{"compound": "PtHgO2", "space_group": "P21/c", "method": "DFT-PBEsol", "lattice constant a [Å]": 5.007, "lattice constant b [Å]": 4.463, "lattice constant c [Å]": 5.416, "density [g/cm³]": 11.93, "mean distance to the nearest neighbour [Å]": 2.031, "β of the conventional cell [°]": 100.5}
{"compound": "YTlOSe", "space_group": "Pmm2", "system": "biaxially strained by +0.8% in the (010) plane", "method": "DFT-PBEsol", "mean electron effective mass [m_e]": 0.45}
{"compound": "zinc telluride", "space_group": "P6422", "expt.": "ZnTe (cubic ZnS type, F-43m): bulk modulus 51 GPa (mean cation polyhedral modulus, equals crystal's by symmetry)", "method": "PET-OMat-S (machine-learned potential)", "bulk modulus [GPa]": 47}
{"compound": "ScTiN2", "space_group": "P4/mmm", "method": "DFT (LDA)", "density of states within about 0.2 eV of the Fermi level [states/eV per atom]": 0.278, "mean Fermi velocity [10⁵ m/s]": 6.784}
{"compound": "In3GaBi4", "space_group": "P-43m", "method": "DFT-PBE", "density of states within about 0.2 eV of the Fermi level [states/eV per atom]": 0.086}
{"compound": "Mg3Zn2S3Se2", "space_group": "Cm", "method": "PET-OMat-S (machine-learned potential)", "remark": "without LO-TO splitting", "highest zone-center phonon frequency [cm-1]": 345}
{"compound": "Pb4Ti2Sb2O13", "space_group": "Imm2", "system": "+1.5% biaxial strain in (100), no Poisson relaxation", "method": "PET-OMat-S (machine-learned potential)", "energy relative to the unstrained cell [meV/atom]": 5.402, "mean in-plane stress, positive in tension [GPa]": 3.904}
{"compound": "LiPb", "space_group": "P-6m2", "method": "LDA+SOC", "density of states within about 0.2 eV of the Fermi level [states/eV per atom]": 0.354}
{"compound": "Co4HfZrSi4", "space_group": "Cmmm", "method": "PET-OMat-S (machine-learned potential)", "lowest optical phonon at the zone centre (negative if imaginary) [cm⁻¹]": 98.27}
{"compound": "Al2NP", "space_group": "P3m1", "method": "DFT-PBEsol", "remark": "without LO-TO splitting", "highest zone-center phonon frequency [cm-1]": 645}
{"compound": "CdZnSn2O6", "space_group": "R3", "method": "SevenNet-l3i5 (machine-learned potential)", "bulk modulus [GPa]": 130}
{"compound": "α-silicon nitride", "space_group": "P31c", "system": "biaxially strained by -0.5% in the (0001) plane", "expt.": "unstrained Si3N4 (P31c): optical gap 5.6 eV (powder, diffuse reflectance edge)", "method": "HSE06@PBE", "theoretical smallest direct gap [eV]": 6.293}
{"compound": "CuAu-ordered Ga2PAs", "system": "biaxially strained by -0.5% in the (001) plane", "method": "GFN1-xTB (tight binding)", "energy relative to the unstrained cell [meV/atom]": 0.353, "mean in-plane stress, positive in tension [GPa]": -0.486}
{"compound": "HfFeGe", "space_group": "P-62m", "system": "-2% biaxial strain in the (10-10) plane", "method": "DFT-PBEsol", "remark": "doubtful", "energy relative to the unstrained cell [meV/atom]": 12.01}
{"compound": "K2SnGeCl6", "space_group": "P4/mmm", "method": "DFT-PBEsol", "formation energy [eV/atom]": -1.33}
{"compound": "zinc oxide", "space_group": "P4/nmm", "expt.": "ZnO (P63mc): volume 11.90 Å³/atom (298 K, diffraction)", "method": "rev-vdW-DF2", "volume [Å³/atom]": 13.8}
{"compound": "GaAlAsSb", "space_group": "R3m", "system": "biaxially strained by +2.4% in the (0001) plane", "method": "DFT-PBEsol", "lattice constant a [Å]": 4.289, "lattice constant c [Å]": 20.27, "density [g/cm³]": 4.526, "mean distance to the nearest neighbour [Å]": 2.537, "shortest distance from Ga to its first shell of neighbours [Å]": 2.579, "longest distance from Ga to its first shell of neighbours [Å]": 2.650}
{"compound": "ScGe2SbTe5", "space_group": "P3m1", "system": "ε_[11-20] = -1%, uniaxial", "method": "rev-vdW-DF2", "mean transverse strain [%]": 0.279}
{"compound": "Ge4S2SeTe", "space_group": "Pm", "system": "+2% biaxial strain in (001), no Poisson relaxation", "method": "rev-vdW-DF2", "theoretical smallest direct gap [eV]": 0.422}
{"compound": "C15 ZrCr2", "space_group": "Fd-3m", "method": "DFT-PBEsol", "density of states within about 0.2 eV of the Fermi level [states/eV per atom]": 0.655}
{"compound": "Sn2SbTaO6", "space_group": "Pmm2", "method": "r2SCAN+rVV10", "theoretical smallest direct gap [eV]": 1.310}
{"compound": "Sc2InAl3N6", "space_group": "Amm2", "method": "PET-MAD-S 1.6 (machine-learned potential)", "volume [Å³/atom]": 10.1}
{"compound": "L12 PdPt3", "method": "DFT-PBEsol", "remark": "without LO-TO splitting", "highest zone-center phonon frequency [cm-1]": 211}
{"compound": "Li3Cl2F", "space_group": "I4/mmm", "method": "DFT-PBEsol", "bulk modulus [GPa]": 29}